DFT results

Compound, Symmetry, System, experimental value, Theory, Remark, Result
ordered MgS₀.₂₅Se₀.₇₅, Pm-3m, -0.8% [110] uniaxial strain, -, HSE06 hybrid DFT, -, calculated VBM–CBM gap 2.8 eV
rutile-type silica, -, -3% [100] uniaxial strain, "unstrained SiO2 (P42/mnm): thermal conductivity = 80 W/(m K) (single crystal, 295 K, time-domain thermoreflectance)", r2SCAN meta-GGA, -, lowest ω_opt(Γ) (< 0 if imaginary) 243.7 cm^-1; mean κ_lat (T = 300 K) 99.64 W m⁻¹ K⁻¹; κ_lat ⊥ c at 300 K 82.09 W m⁻¹ K⁻¹; phonon thermal conductivity along the c-axis at 300 K 134.8 W m⁻¹ K⁻¹; orientation-averaged phonon thermal conductivity at 300 K for isotopically pure material 102.3 W m⁻¹ K⁻¹
antiperovskite Cu₃ZnN, -, -, -, HSE06 hybrid DFT, -, calculated VBM–CBM gap 0.0 eV
titanium dioxide(B), -, -, "TiO2 (phase not stated): refractive index = 2.49 (at 760 nm); TiO2 (rutile, P42/mnm): electronic permittivity = 7", r2SCAN+D3(BJ)-ATM, -, average ε∞ 5.533; directionally averaged long-wavelength refractive index 2.352
YLu₃B₄ (yttrium lutetium boride), Cm, -, -, PET-OMAD-S (machine-learned potential), -, S-wave velocity of the polycrystalline material 2.263 km/s; elastic Debye temperature θD 297.7 K
CuPbGeAs3, P1, -, -, r2SCAN+rVV10, -, mean density of states in a window of roughly ±0.4 eV centred on EF 0.177 states/eV per atom
SnSiGe4N8, Pm, -, -, PET-OMAD-S+D3(BJ) (machine-learned potential), -, formation enthalpy -0.3 eV per atom
CdHgZn₂Te₄ (cadmium mercury zinc telluride), P3m1, -, -, PET-OMat-S (machine-learned potential), -, B0 37 GPa
NbMoSe₃Te, P3m1, -2% biaxial strain parallel to (0001), -, r2SCAN+D3(BJ), -, volume per atom 22 Å^3/atom
BeGeN2, I-42d, -, "BeGeN2 (Pmc21): band gap = 4.9 eV (powder, diffuse reflectance)", LAK, -, calculated VBM–CBM gap 4.3 eV
Sc₃Ru₂Ni intermetallic, P4/mmm, -, -, DFT-LDA, -, mean density of states in a window of roughly ±0.2 eV centred on EF 0.370 states/eV per atom
BaRh₂GeAs, I4mm, -, -, r2SCAN+SOC, -, formation enthalpy -0.9 eV per atom
Sr4CdSnP2As2, Pm, -, -, DFT (PBEsol), -, lowest ω_opt(Γ) (< 0 if imaginary) 38.77 cm^-1
ordered RhSn₁.₅Si₀.₅, Fmm2, -, -, DFT (PBEsol), -, volume per atom 18 Å^3/atom
GdSH, P6₃/mmc, -, -, DFT (PBEsol), -, lowest ω_opt(Γ) (< 0 if imaginary) 98.05 cm^-1
Ca₃MgSc₂Ag₆ intermetallic, I4mm, -, -, DFT (PBEsol), -, B0 58 GPa
InGaNAs, Pmn21, -, -, DFT (PBEsol), without LO-TO splitting, ω_max(Γ) 548 cm^-1
Fe₂Ni intermetallic, Fd-3m, -, -, HSE06 hybrid DFT, doubtful, formation enthalpy 0.2 eV per atom
ordered Mg₀.₂₅Zn₀.₇₅Te, P-43m, +1.5% biaxial strain parallel to (110), "unstrained Mg0.25Zn0.75Te (alloy, F-43m): band gap = 2.4 eV (UV-vis-NIR transmittance)", GW (G₀W₀@PBE), -, calculated min. direct gap 2.032 eV
Y₄Zr₃TaAs₄ (yttrium zirconium tantalum arsenide), C2/m, -, -, PET-OMat-S (machine-learned potential), -, volume per atom 22 Å^3/atom
Cs₂TeCl₄I₂, I4/mmm, pressure: 4.5 GPa, -, DFT (PBEsol), without LO-TO splitting, ω_max(Γ) 286 cm^-1
Ta₃Cu₂ intermetallic, I4/mmm, constrained to the V₃Cu₂ lattice, -, DFT (PBEsol), -, lowest ω_opt(Γ) (< 0 if imaginary) 131.7 cm^-1
MgZnAl, Cmcm, -, -, DFT-LDA, doubtful: it includes the strain energy of another functional's geometry, formation enthalpy 0.0 eV per atom
NiV, Pm-3m, on the lattice of MoV, -, r2SCAN meta-GGA, -, ⟨dNN⟩ 2.647 Å; avg. NN distance at the Ni site (8 neighbors) 2.647 Å